Ca3SnNb2O9 (P-3m1) by SevenNet-l3i5 (machine-learned potential) => volume 15.1 Å³/atom
TiSn2SiO8 (C2/m) by GGA-PBE => volume 10.9 Å³/atom
Ta3NbO10 (Pm), +2% biaxial strain in the (001) plane by GGA-PBEsol => volume 14.1 Å³/atom
In2Al3N2As3 (R3m) by MACE-MPA-0 (machine-learned potential) => volume 20.1 Å³/atom
Mg2SbBr (R3m) by DFT-LDA => volume 30.7 Å³/atom
NbWSe4 (P-6m2), +1.2% biaxial strain in the (0001) plane by rev-vdW-DF2 => volume 22.1 Å³/atom
In2Si2O7 (C2/m) by PET-OMAD-S (machine-learned potential) => volume 12.0 Å³/atom [expt.: volume 11.89 Å³/atom (300 K, diffraction)]
rhombohedral antimony, +1% biaxial strain in the (0001) plane by SevenNet-0 (machine-learned potential) => volume 32.4 Å³/atom [expt.: unstrained Sb (R-3m): volume 29.99 Å³/atom (78 K, diffraction)]
TaWSe4 (P-3m1), -0.5% biaxial strain in the (0001) plane by r2SCAN+D3(BJ) => volume 21.2 Å³/atom
PtCuSn2 (P-3m1), +2% biaxial strain in the (0001) plane by GGA-PBEsol => volume 19.7 Å³/atom
NbSiC2 (P3m1), +1.2% uniaxial strain along [0001] by GGA-PBEsol => volume 12.1 Å³/atom
GaH2F (P4/mmm) by SCAN => volume 11.1 Å³/atom
In5PAs4 (I-4), -1% uniaxial strain along [100] by GGA-PBE => volume 29.1 Å³/atom
MoCoB (Pnma), -0.5% biaxial strain in the (010) plane by LAK => volume 10.3 Å³/atom [expt.: unstrained MoCoB (Pnma): volume 10.26 Å³/atom (diffraction)]
Sr2CaWO6 (Fm-3m), at 8 GPa by GGA-PBE => volume 13.7 Å³/atom [expt.: Sr2CaWO6 (P21/c) at ambient pressure: volume 13.84 Å³/atom (293 K, diffraction)]
fluorite ruthenium(IV) oxide by r²SCAN => volume 9.2 Å³/atom [expt.: RuO2 (P42/mnm): volume 10.46 Å³/atom (diffraction)]
rock-salt tin(II) telluride (Fm-3m) by GGA-PBE => volume 32.9 Å³/atom [expt.: volume 31.55 Å³/atom (diffraction)]
Mo3CrN4 (P-6m2), -1.6% biaxial strain in the (0001) plane by GGA-PBE => volume 9.4 Å³/atom
SrCu2O2 (I41/amd), +1% biaxial strain in the (001) plane by DFT-LDA => volume 14.0 Å³/atom
V2GaN MAX phase, -2% uniaxial strain along [0001] by CHGNet 0.3.0 (machine-learned potential) => volume 11.8 Å³/atom
B2 NiSi (Pm-3m) by MACE-MPA-0 (machine-learned potential) => volume 11.1 Å³/atom [expt.: NiSi (Pnma): volume 12.09 Å³/atom (diffraction)]
GeSb2Te4 (I-4m2) by GGA-PBE => volume 32.4 Å³/atom
InB3Al2N6 (Cm) by PET-MAD-S 1.6 (machine-learned potential) => volume 9.0 Å³/atom
FeAsO3 (R3m) by GGA-PBEsol (remark: not the ground state) => volume 13.1 Å³/atom
rock-salt yttrium antimonide (Fm-3m) by r²SCAN => volume 29.8 Å³/atom [expt.: volume 29.28 Å³/atom (diffraction)]
LuInTa2O8 (P2), -1.5% biaxial strain in the (001) plane by PET-OMat-S+D3(BJ) (machine-learned potential) => volume 12.2 Å³/atom
Cd2SeTe (R3m), -1% biaxial strain in the (0001) plane by GGA-PBE => volume 32.5 Å³/atom
PdNi3GeSi3 (Pm), at 12 GPa by GGA-PBE => volume 12.5 Å³/atom
C11b FeAl2 by PET-OMat-S (machine-learned potential) => volume 12.8 Å³/atom
Sc4InGaN6 (C2/m), -1.5% biaxial strain in the (001) plane by PET-OMat-S+D3(BJ) (machine-learned potential) => volume 11.0 Å³/atom
cinnabar-type mercury selenide (P3121), +1.5% biaxial strain in the (10-10) plane by GGA-PBEsol => volume 25.8 Å³/atom [expt.: unstrained HgSe (F-43m): volume 28.07 Å³/atom (diffraction)]
TiVO4 (Pmn21) by GGA-PBE => volume 11.5 Å³/atom